DFT results

- monoclinic VZrO4 [P2/c], neutral O vacancy (3-fold site), vs. pure elements, 24 atoms/cell: r²SCAN+D3(BJ)-ATM (remark: doubtful: it includes the strain energy of another functional's geometry) defect formation energy 4.72 eV
- tetragonal IrCs2Cl4I2 [I4/mmm]: LDA density of states within about 0.4 eV of the Fermi level 0.886 states/eV per atom, spin polarisation near the Fermi level -10.43 %, largest spin moment on one atom 0.332 μB
- Cs2KIrH6 [Fm-3m]: GGA-PBEsol (remark: without LO-TO splitting) top optical phonon 1994 cm⁻¹
- triclinic Al7Co3MoTa [P1], substitutional Si on the Al site (next to 10 Al, 1 Mo and 1 Ta), substitution level 1/21: r²SCAN lattice constant a 4.829 Å, lattice constant b 4.844 Å, lattice constant c 8.711 Å, mean distance from the doped site to its 12 nearest neighbours 2.810 Å, change in volume per atom -0.515 %
- Y2NiZn7 [P-4m2], neutral Zn interstitial, 30-atom cell: r²SCAN+rVV10 density of states within about 0.4 eV of the Fermi level 0.504 states/eV per atom
- triclinic Cu2Ag7(100) [P-1], 9.3 Å slab: r²SCAN surface energy 1.13 J/m²
- orthorhombic GaInAsSb [P2221]: r²SCAN lattice constant a 6.117 Å, lattice constant b 6.159 Å, lattice constant c 6.095 Å, density 5.514 g/cm³, mean distance to the nearest neighbour 2.591 Å, shortest distance between two atoms 2.522 Å
- orthorhombic HfO2(100) [Pmn21], 6.8 Å slab: HSE12s calculated smallest direct gap 5.262 eV [measured: bulk HfO2 (monoclinic, P21/c): smallest direct gap = 5.61 eV (powder, 300 K, diffuse reflectance)]
- monoclinic MoHf2SnS8 [C2/m], neutral Hf vacancy, vs. pure elements, 24 atoms/cell: r²SCAN defect formation energy 7.19 eV
- full-Heusler AlMn2Ti(110), 10.4 Å slab: vdW-DF-cx (remark: doubtful) net moment 0.94 μB per atom
- HfZr2SSe5 [P3m1], As substituting for Se (site 3 of 5), 1 in 20: HSE06+D3(BJ) (remark: doubtful) calculated widest gap near the Fermi level 0.635 eV, net spin moment of the cell 0.000 μB, largest spin moment on one atom 0.000 μB
- rhombohedral BiMoF6(10-10) [R-3], 4.9 Å slab: HISS electron affinity 3.07 eV
- orthorhombic Al4Pt2WTi [Pmm2], substitutional Pb on the Al site (site 2 of 4), substitution level 1/16: GGA-PBEsol substitution energy 2.46 eV
- orthorhombic PtS2 [Pnnm]: r²SCAN density of states within about 0.4 eV of the Fermi level 0.454 states/eV per atom
- tetragonal HfLa4As5 [I4]: TASK density of states within about 0.2 eV of the Fermi level 0.199 states/eV per atom
- tetragonal Ni4Pd4Pt(100) [I4/mmm], 8.0 Å slab: PBEsol+DMFT largest lasting moment of a d shell in the paramagnet 0.736 μB, largest instantaneous moment of a d shell 1.063 μB, mass enhancement of the quasiparticles 2.322
- ZrNbCN [Pmm2], neutral Zr vacancy (next to 4 C and 2 N), 32-atom cell, from the pure elements: GGA-PBEsol defect formation energy 5.57 eV
- orthorhombic Ga4Pt3IrLa2 [C222], substitutional Zn on the Ga site (site 2 of 3), substitution level 1/12: r²SCAN density of states within about 0.4 eV of the Fermi level 0.536 states/eV per atom
- Sc3BiSeS5 [P21/m]: r²SCAN energy of formation -1.69 eV per atom
- Nb2MnSi2 [P4/mbm], (100) surface, 6.3 Å film: HSE06 (remark: not the ground state) net moment 0.59 μB per atom
- β-W-type InNb3: r²SCAN+SOC density of states within about 0.4 eV of the Fermi level 1.264 states/eV per atom
- rhombohedral Al2Ga4N5P [R3]: evGW0@r²SCAN calculated widest gap near the Fermi level 3.349 eV, calculated gap between filled and empty levels 3.349 eV
- shcherbinaite (V2O5), (100) surface, 5.3 Å slab: LDA ionization potential 8.58 eV
- Ag3Pt2Cu3 [C2/m]: EAM (force field) transverse speed of sound in a polycrystal 1.925 km/s, elastic Debye temperature 265.1 K
- tetragonal Zn2AgMg(100) [I-4m2], 6.1 Å slab: LDA (remark: doubtful: the cell's symmetry or starting geometry may have kept it from a lower structure) work function 4.22 eV
- trigonal ZrHf3S7Te [P3m1], substitutional Ta on the Zr site, substitution level 1/4: rVV10 density of states within about 0.4 eV of the Fermi level 0.243 states/eV per atom
- tetragonal ordered AlP0.2Sb0.8 [I-4], neutral P vacancy, 40 atoms per supercell: GGA-PBEsol net spin moment of the cell 1 μB, largest spin moment on one atom 0.074 μB
- monoclinic MoTi4HfN6(100) [C2/m], 13.6 Å slab: r²SCAN+D3(BJ)-ATM density of states within about 0.2 eV of the Fermi level 0.354 states/eV per atom
- cubic AlTlFr2F6(110) [Fm-3m], 6.4 Å slab: GGA-PBEsol ionization potential 6.76 eV
- orthorhombic Pt2Mg5Ba [Immm]: HSE06 calculated band gap 0.00 eV
- orthorhombic Cd2MgO3(100) [Cmc21], 10.5 Å slab: sX-LDA ionization potential 6.71 eV
- MgSiO3 post-perovskite [Cmcm], Se substituting for Si, 16.7% Se: HSE06 calculated widest gap near the Fermi level 3.975 eV, calculated gap between filled and empty levels 3.975 eV [measured: undoped MgSiO3 (enstatite, Pbca): band gap = 8.8 eV (300 K, normal-incidence specular reflectance)]